Simulation summary

1. barium platinate (BaPtO₃) (P6₃cm, No. 185): HSE06 hybrid DFT calculated E_g (direct) 3.85 eV, density 8.15 g/cm^3, ΔE vs. competing phases -66 meV per atom
2. SnBe₆Mn₂As₆ (P-31m, No. 162): HSE06 hybrid DFT calculated E_g (direct) 0.60 eV
3. In2HfO5 (Pnma): HSE06 hybrid DFT calculated E_g (direct) 3.17 eV, calculated band gap including spin-orbit coupling 3.12 eV
4. CuReO4 (Cmcm): r2SCAN+U calculated E_g (direct) 1.56 eV, calculated band gap including spin-orbit coupling 1.46 eV
5. Si₇Se₁₂S₂ (Ibam, No. 72): HSE06 hybrid DFT calculated E_g (direct) 3.38 eV, density 2.72 g/cm^3, ΔE vs. competing phases 1 meV per atom
6. indium monotelluride (InTe) (P6₃/mmc, No. 194): HSE06+D3 calculated E_g (direct) 1.08 eV, density 5.93 g/cm^3, ΔE vs. competing phases -18 meV per atom [experiment: InTe (I4/mcm): density = 6.29 g/cm³ (298 K); InTe (P63/mmc): band gap = 1.8 eV (film, 2 layers, scanning tunnelling spectroscopy)]
7. GaSiSe (R-3m, No. 166): HSE06 hybrid DFT calculated E_g (direct) 1.57 eV
8. bismuth disulfide (BiS₂) (C2/m, No. 12): HSE06 hybrid DFT calculated E_g (direct) 1.73 eV
9. sodium tantalate (NaTaO₃) (R3c, No. 161): r2SCAN meta-GGA calculated E_g (direct) 3.42 eV [experiment: NaTaO3 (perovskite, Pnma): band gap = 4.0 eV (approximate)]
10. Zn₂HgRb₂GeTe₆ (C2/c, No. 15): HSE06 hybrid DFT calculated E_g (direct) 1.27 eV
11. W2Si3As3SeS3 (P-6): HSE06 hybrid DFT calculated E_g (direct) 1.63 eV
12. MgBe2S3 (Cmc21): HSE06 hybrid DFT calculated E_g (direct) 5.06 eV, density 2.30 g/cm^3, ΔE vs. competing phases 39 meV per atom
13. Ca9Hg11O20 (P-1): r2SCAN0 calculated E_g (direct) 4.90 eV, density 5.54 g/cm^3
14. Cu3Au3Nb2Se8 (R3m): r2SCANh calculated E_g (direct) 1.81 eV, density 6.56 g/cm^3, ΔE vs. competing phases 30 meV per atom
15. SiOS (C222₁, No. 20): HSE06 hybrid DFT calculated E_g (direct) 4.40 eV
16. indium antimonide (InSb): HSE06 hybrid DFT calculated E_g (direct) 0.37 eV [experiment: band gap = 0.18 eV (sphalerite, at Γ)]
17. GaHg₂AgTe₄ (Pmn2₁, No. 31): HSE06+D3 calculated E_g (direct) 0.77 eV, calculated band gap including spin-orbit coupling 0.51 eV, density 7.23 g/cm^3, ΔE vs. competing phases 9 meV per atom
18. Te2Se (P2/c): r2SCANh calculated E_g (direct) 1.56 eV, density 5.07 g/cm^3, ΔE vs. competing phases 31 meV per atom
19. AlGaHgSiAs₄ (P-42₁m, No. 113): HSE06 hybrid DFT calculated E_g (direct) 1.36 eV, calculated band gap including spin-orbit coupling 1.26 eV, density 5.55 g/cm^3, ΔE vs. competing phases 14 meV per atom
20. HfZnCdS₄ (Imma, No. 74): r2SCANh calculated E_g (direct) 1.62 eV, density 5.38 g/cm^3, ΔE vs. competing phases 92 meV per atom
21. TaSb₃O₈ (P-1, No. 2): HSE06 hybrid DFT calculated E_g (direct) 3.93 eV
22. BeNa₂K₂P₂ (C2/m, No. 12): HSE06 hybrid DFT calculated E_g (direct) 2.01 eV
23. AlIn₂Sb₃ (I-4m2, No. 119): HSE06 hybrid DFT calculated E_g (direct) 0.94 eV
24. Ir₂MgSrO₆ (P-31m, No. 162): HSE06 hybrid DFT calculated E_g (direct) 1.10 eV
25. ThGa₂BeN₄ (P3₁21, No. 152): HSE06 hybrid DFT calculated E_g (direct) 2.49 eV
26. CdMg₃Te₄ (P-43m, No. 215): r2SCAN+rVV10 calculated E_g (direct) 2.41 eV [experiment: CdMg3Te4 (alloy, F-43m): band gap = 2.8 eV (film)]
27. LaLuB₂O₆ (P-1, No. 2): r2SCAN meta-GGA calculated E_g (direct) 5.32 eV
28. InSiAsO6 (P-31c): HSE06 hybrid DFT calculated E_g (direct) 4.98 eV, calculated band gap including spin-orbit coupling 4.77 eV, density 5.85 g/cm^3, ΔE vs. competing phases 35 meV per atom
29. Be₂Li₂S₃ (R-3m, No. 166): HSE06+D3 calculated E_g (direct) 4.92 eV, density 2.09 g/cm^3, ΔE vs. competing phases 224 meV per atom
30. Al₂InSb₃ (Cmc2₁, No. 36): HSE06 hybrid DFT calculated E_g (direct) 1.36 eV, calculated band gap including spin-orbit coupling 1.11 eV
31. CsI₂Cl (P6₃/mmc, No. 194): HSE06+D3 calculated E_g (direct) 2.50 eV, calculated band gap including spin-orbit coupling 2.03 eV, density 4.70 g/cm^3, ΔE vs. competing phases 71 meV per atom
32. AlMg₂SbN₄ (I-4, No. 82): HSE06 hybrid DFT calculated E_g (direct) 3.31 eV, calculated band gap including spin-orbit coupling 3.31 eV